Computed values

| Compound | Space group | System | Theory | Theoretical band-gap energy [eV] | measured |
|---|---|---|---|---|---|
| Al2AsSb | P3m1 | on the lattice of Ga2AsSb | SCAN | 0.79 | - |
| InGaN2 | P3m1 | - | GW (G0W0@PBE) | 0.92 | In0.5Ga0.5N (alloy, wurtzite, P63mc): band gap = 1.75 eV (film, 295 K, optical absorption) |
| CuAlTi2O6 | #146 | (0001) plane strained biaxially by +2.4%, remaining dimensions unchanged | DFT (PBEsol) | 1.03 | - |
| ordered Hf0.875Zr0.125C | #12 | at 2.5 GPa | optB86b-vdW | 0.00 | - |